{"formula": "InGaSb2", "sg": "P3m1", "xc": "MACE-MPA-0 (machine-learned potential)", "volume [Å³/atom]": 32.9}
{"formula": "HfWN2", "sg": "P3m1", "xc": "PBEsol", "volume [Å³/atom]": 12.9}
{"formula": "CaZrO3", "sg": "P3m1", "case": "+1% isotropic strain within the (0001) plane", "xc": "HSE06@PBE", "computed band gap [eV]": 5.52}
{"formula": "Co3PdSi4", "sg": "R3", "case": "+1% uniaxial strain along [0001]", "xc": "SevenNet-l3i5 (machine-learned potential)", "energy relative to the unstrained cell [meV/atom]": 0.521, "uniaxial stress, positive in tension [GPa]": 1.421}
{"formula": "TiSi3O8", "sg": "Immm", "xc": "GLLB-SC", "hole mass (harmonic mean over directions) [m_e]": 2.054}
{"formula": "Mn2Co4HgGe", "sg": "R-3m", "xc": "SevenNet-l3i5 (machine-learned potential)", "elastic constant C44 [GPa]": 32.78, "Poisson's ratio (Hill average)": 0.407, "longitudinal speed of sound in a polycrystal [km/s]": 4.832, "transverse speed of sound in a polycrystal [km/s]": 1.913, "elastic Debye temperature [K]": 277.8}
{"formula": "Zr3CN2", "sg": "P-3m1", "case": "-1.5% isotropic strain within the (11-20) plane", "xc": "PBEsol", "density of states within about 0.2 eV of the Fermi level [states/eV per atom]": 0.292, "energy relative to the unstrained cell [meV/atom]": 9.238, "mean in-plane stress, positive in tension [GPa]": -8.341}
{"formula": "Sn4S5Se3", "sg": "Cm", "case": "-1% isotropic strain within the (001) plane", "xc": "PET-MAD-S 1.6 (machine-learned potential)", "energy relative to the unstrained cell [meV/atom]": 1.532, "mean in-plane stress, positive in tension [GPa]": -1.022}
{"formula": "Ni2ZnSi", "sg": "Fm-3m", "xc": "PET-OMat-S (machine-learned potential)", "bulk modulus [GPa]": 171}
{"formula": "Hf3As2S3", "sg": "P-62m", "xc": "PET-OMAD-S (machine-learned potential)", "volume [Å³/atom]": 19.8}
{"formula": "Ti2SnSiO8", "sg": "Pmmm", "xc": "PBEsol", "mean electron effective mass [m_e]": 0.78}
{"formula": "PbO", "case": "ultrathin sheet, uniaxial strain εyy = +2.4%, y in-plane and ⊥ shortest lattice vector", "xc": "r2SCAN", "remark": "doubtful", "mean electron effective mass [m_e]": 0.43}
{"formula": "Fe6CoNi5", "sg": "P4/mmm", "xc": "PBEsol", "remark": "doubtful", "spin polarisation near the Fermi level [%]": -37.16}
{"formula": "Ge4S2SeTe", "sg": "Pm", "xc": "HSE06@PBE", "computed band gap [eV]": 1.10}
{"formula": "tetragonal rutile SnO2", "xc": "PBE+D3", "lowest optical phonon at the zone centre (negative if imaginary) [cm⁻¹]": 87.05}
{"formula": "ScAlO3", "sg": "Cm", "case": "-1.5% isotropic strain within the (100) plane", "xc": "PBEsol", "computed band gap [eV]": 3.89}
{"formula": "MgZnO2", "sg": "P4/mmm", "case": "+3% isotropic strain within the (001) plane", "xc": "PBE", "strain normal to the (001) plane [%]": -2.514}
{"formula": "SiC", "sg": "P63mc", "xc": "PET-OMAD-S (machine-learned potential)", "volume [Å³/atom]": 10.3, "measured": "SiC (R3m): volume = 10.35 Å³/atom (diffraction)"}
{"formula": "Ge3Si5", "sg": "Pmm2", "case": "+1% isotropic strain within the (001) plane", "xc": "GFN1-xTB (tight binding)", "volume [Å³/atom]": 23.0}
{"formula": "TaNbC", "sg": "P3m1", "case": "P3m1-type order, 17% pairs of dissimilar atoms", "xc": "PBEsol", "volume [Å³/atom]": 13.7}
{"formula": "Heusler MnFe2Al", "sg": "Fm-3m", "xc": "PBEsol", "remark": "not the ground state", "formation energy [eV/atom]": -0.22}
{"formula": "PbZrO2Se", "sg": "P4/mmm", "xc": "PBE", "elastic Debye temperature [K]": 330.8}
{"formula": "Sn4PtSe10", "sg": "P-3m1", "xc": "LDA", "density of states within about 0.4 eV of the Fermi level [states/eV per atom]": 0.174}
{"formula": "MgSn2ZnO4", "sg": "Imm2", "case": "at 3 GPa", "xc": "rev-vdW-DF2", "remark": "doubtful", "hole mass (harmonic mean over directions) [m_e]": 0.390}
{"formula": "BeSe", "sg": "Fm-3m", "xc": "r2SCAN", "bulk modulus [GPa]": 92, "measured": "BeSe (zinc blende (B3), F-43m): bulk modulus = 92.2 GPa (powder, 300 K)"}
{"formula": "Hf2TiCrN4", "sg": "P2/m", "xc": "HSEsol", "largest spin moment on one atom [μB]": 2.272}
{"formula": "Pb2Hg2S3Se", "sg": "R3m", "xc": "MACE-MPA-0 (machine-learned potential)", "remark": "without LO-TO splitting", "highest zone-center phonon frequency [cm-1]": 229}
{"formula": "TaZrSi2", "sg": "R-3m", "case": "+1% isotropic strain within the (0001) plane", "xc": "r2SCAN", "remark": "doubtful", "mean Fermi velocity [10⁵ m/s]": 5.229}
{"formula": "Pb2NiSe2Te", "sg": "P3m1", "xc": "PBEsol", "volume [Å³/atom]": 24.0}
{"formula": "Zr2O3S", "sg": "Pmm2", "xc": "PBE", "remark": "doubtful", "hole mass (harmonic mean over directions) [m_e]": 1.302}
{"formula": "LaYAl2O6", "sg": "R32", "xc": "optB86b-vdW", "remark": "doubtful", "hole mass (harmonic mean over directions) [m_e]": 1.020}
{"formula": "RuPd2NiSi4", "sg": "Pm", "xc": "revTPSS", "density of states within about 0.2 eV of the Fermi level [states/eV per atom]": 0.256}